First-principles data

a learned potential, on a structure that the potential relaxed and DFT didn't gives Li14Si3O13 [C2] a volume of the MLFF-optimized structure without DFT optimization of 8.92 Å³/atom, a MLIP formation energy (MLIP-relaxed structure, no DFT relaxation) of -2.590 eV/atom and a MLIP energy above competing phases (MLIP-relaxed structure, no DFT relaxation) of 33 meV atom⁻¹.
a learned potential, on a structure that the potential relaxed and DFT didn't gives BaGe6 [Im-3m] a volume of the MLFF-optimized structure without DFT optimization of 25.07 Å³/atom, a MLIP formation energy (MLIP-relaxed structure, no DFT relaxation) of -0.075 eV/atom and a MLIP energy above competing phases (MLIP-relaxed structure, no DFT relaxation) of 175 meV atom⁻¹. Measurements on BaGe6 (Cmcm) find a volume of 22.73 Å³/atom (293 K, diffraction).
a learned potential, on a structure that the potential relaxed and DFT didn't predicts that BaFeP [P4/nmm] has a volume of the MLFF-optimized structure without DFT optimization of 24.17 Å³/atom, a MLIP formation energy (MLIP-relaxed structure, no DFT relaxation) of -0.750 eV/atom and a MLIP energy above competing phases (MLIP-relaxed structure, no DFT relaxation) of 97 meV atom⁻¹.
a learned potential, on a structure that the potential relaxed and DFT didn't predicts that K3FeO4 [Pmn21] has a volume of the MLFF-optimized structure without DFT optimization of 19.72 Å³/atom, a MLIP formation energy (MLIP-relaxed structure, no DFT relaxation) of -1.506 eV/atom and a MLIP energy above competing phases (MLIP-relaxed structure, no DFT relaxation) of 74 meV atom⁻¹. In experiments on K3FeO4 (Pnma), the volume is 17.15 Å³/atom (diffraction).
a learned potential, on a structure that the potential relaxed and DFT didn't gives MnCoSn [P4/nmm] a volume of the MLFF-optimized structure without DFT optimization of 16.37 Å³/atom, a MLIP formation energy (MLIP-relaxed structure, no DFT relaxation) of -0.088 eV/atom and a MLIP energy above competing phases (MLIP-relaxed structure, no DFT relaxation) of 74 meV atom⁻¹.
a learned potential, on a structure that the potential relaxed and DFT didn't predicts that Zr6Fe17Os6 [Fm-3m] has a volume of the MLFF-optimized structure without DFT optimization of 14.31 Å³/atom, a MLIP formation energy (MLIP-relaxed structure, no DFT relaxation) of -0.101 eV/atom and a MLIP energy above competing phases (MLIP-relaxed structure, no DFT relaxation) of 144 meV atom⁻¹.
a learned potential, on a structure that the potential relaxed and DFT didn't gives CaMnGe [Imm2] a volume of the MLFF-optimized structure without DFT optimization of 22.67 Å³/atom, a MLIP formation energy (MLIP-relaxed structure, no DFT relaxation) of -0.304 eV/atom and a MLIP energy above competing phases (MLIP-relaxed structure, no DFT relaxation) of 151 meV atom⁻¹. Measurements on CaMnGe (P4/nmm) find a volume of 21.53 Å³/atom (diffraction).
a learned potential, on a structure that the potential relaxed and DFT didn't gives LiIr2Bi [Fm-3m] a volume of the MLFF-optimized structure without DFT optimization of 15.44 Å³/atom, a MLIP formation energy (MLIP-relaxed structure, no DFT relaxation) of 0.179 eV/atom and a MLIP energy above competing phases (MLIP-relaxed structure, no DFT relaxation) of 397 meV atom⁻¹.